{"compound": "ScHfCu4", "space_group": "P4/mmm", "method": "GGA-PBEsol", "calculated band gap [eV]": 0.00}
{"compound": "CsRbSn2Br6", "space_group": "R32", "method": "HSE06", "calculated band gap [eV]": 1.39}
{"compound": "Ge4PbC3", "space_group": "P3m1, trigonal", "method": "HISS+SOC", "calculated band gap [eV]": 0.00}
{"compound": "Ru2HfGe2", "space_group": "I4/mmm, tetragonal", "method": "PBEsol+DMFT", "calculated band gap [eV]": 0.00}
{"compound": "scheelite-type CaMoO4", "space_group": "I41/a, tetragonal", "method": "HSE06", "calculated band gap [eV]": 4.86, "experiment": "band gap = 4.76 eV (single crystal, optical absorption edge)"}
{"compound": "Ga4TeS3", "space_group": "P3m1, trigonal", "system": "-1.5% equibiaxial strain in (0001)", "method": "ωB97X", "calculated band gap [eV]": 4.97}
{"compound": "Ga2Al3P4As", "space_group": "Imm2, orthorhombic", "system": "+2.4% equibiaxial strain in (010)", "method": "GGA-PBEsol", "calculated band gap [eV]": 1.22}
{"compound": "Na3TeH", "space_group": "Pm-3m, cubic", "method": "WC", "calculated band gap [eV]": 2.69}
{"compound": "SnSi2", "space_group": "I41/amd, tetragonal", "system": "+1.6% biaxial strain in (110), no Poisson relaxation", "method": "r2SCAN+SOC", "remark": "doubtful: the gap is so narrow that the bands may be crossed or inverted", "calculated band gap [eV]": 0.14}
{"compound": "FrBr2", "space_group": "C2/m, monoclinic", "method": "GGA-PBEsol", "calculated band gap [eV]": 2.07}
{"compound": "BaMn2Sb2", "space_group": "I4/mmm, tetragonal", "system": "[100] axis strained by +3%, remaining dimensions unchanged", "method": "HSE06", "remark": "not the ground state", "calculated band gap [eV]": 0.00, "experiment": "unstrained BaMn2Sb2 (tetragonal ThCr2Si2-type, I4/mmm): band gap = 0.41 eV (four-probe electrical resistivity)"}
{"compound": "chalcopyrite ZnSnN2", "system": "pressurized to 7.5 GPa", "method": "GW (G0W0@r2SCAN)", "calculated band gap [eV]": 1.12}
{"compound": "WSeTe", "space_group": "C2/m, monoclinic", "system": "-1% equibiaxial strain in (100)", "method": "HSE06+D3(BJ)", "calculated band gap [eV]": 0.00}
{"compound": "ZrNi4Ag", "space_group": "F-43m, cubic", "system": "-1.2% equibiaxial strain in (001)", "method": "HSE06", "calculated band gap [eV]": 0.00}
{"compound": "orthorhombic LaScO3", "system": "+0.8% equibiaxial strain in (001)", "method": "RS-DDH", "calculated band gap [eV]": 6.31, "experiment": "unstrained LaScO3 (Pnma): band gap = 6.0 eV (onset of optical conductivity)"}
{"compound": "GaBrCl2", "space_group": "P1", "system": "on the lattice of InBrCl2", "method": "r2SCAN+D3(BJ)", "calculated band gap [eV]": 3.10}
{"compound": "ZnGa2STeSe2", "space_group": "P1, triclinic", "method": "MS-B86bl", "calculated band gap [eV]": 1.58}
{"compound": "Zn2PbO4", "space_group": "Cmmm", "system": "on the lattice of Zn2SnO4", "method": "HSE06", "calculated band gap [eV]": 1.76}
{"compound": "Zr2RuN3", "space_group": "P-3m1", "system": "on the lattice of Zr2NbN3", "method": "LDA", "calculated band gap [eV]": 0.00}
{"compound": "BaPdO3", "space_group": "R-3, rhombohedral", "method": "DD-r2SCANH", "calculated band gap [eV]": 2.16}
{"compound": "Ba2ZnGe", "space_group": "R3m, rhombohedral", "method": "HSE12", "calculated band gap [eV]": 0.00}
{"compound": "Zr2VB4", "space_group": "Immm", "system": "-2.4% biaxial strain in the (001) plane", "method": "HSE06", "calculated band gap [eV]": 0.00}
{"compound": "CsAlTe2", "space_group": "Ama2, orthorhombic", "method": "RS-DDH", "calculated band gap [eV]": 3.58}
{"compound": "Cu2HgSnTe3Se", "space_group": "Cm, monoclinic", "method": "HISS", "calculated band gap [eV]": 0.74}
{"compound": "TaAsO", "space_group": "P21/c, monoclinic", "method": "HISS", "remark": "doubtful", "calculated band gap [eV]": 0.34}
{"compound": "NaBa2AgBr6", "space_group": "R3, rhombohedral", "method": "DD-RSH-CAM", "calculated band gap [eV]": 6.11}
{"compound": "Zr3Cd3Cu2", "space_group": "P-62m, hexagonal", "system": "in the Zr3Au3Cu2 lattice", "method": "r²SCAN", "calculated band gap [eV]": 0.00}
{"compound": "NaRb2TlI6", "space_group": "R-3, rhombohedral", "method": "HSE06", "calculated band gap [eV]": 1.23}
{"compound": "moganite (SiO2)", "system": "+1% equibiaxial strain in (010)", "method": "r2SCAN+D3(BJ)-ATM", "calculated band gap [eV]": 6.60, "experiment": "unstrained SiO2 (phase not stated): band gap = 9.0 eV (indirect)"}
{"compound": "GeSn9", "space_group": "R3m, rhombohedral", "system": "+3% biaxial strain in (0001), no Poisson relaxation", "method": "HSE06", "calculated band gap [eV]": 0.00}
{"compound": "HfIrAg2", "space_group": "P4/mmm", "method": "HSE06", "calculated band gap [eV]": 0.00}
{"compound": "Mg3HgTe4", "space_group": "Pm, monoclinic", "method": "GW (G0W0@PBEsol)", "calculated band gap [eV]": 1.90}